Calculated properties

We ran r²SCAN+rVV10 on NaCrGe2O6 (C2/c) and found that its mean atomic volume is 11.2 Å³ per atom. Experiment gives it a volume of 11.41 Å³/atom (295 K, diffraction).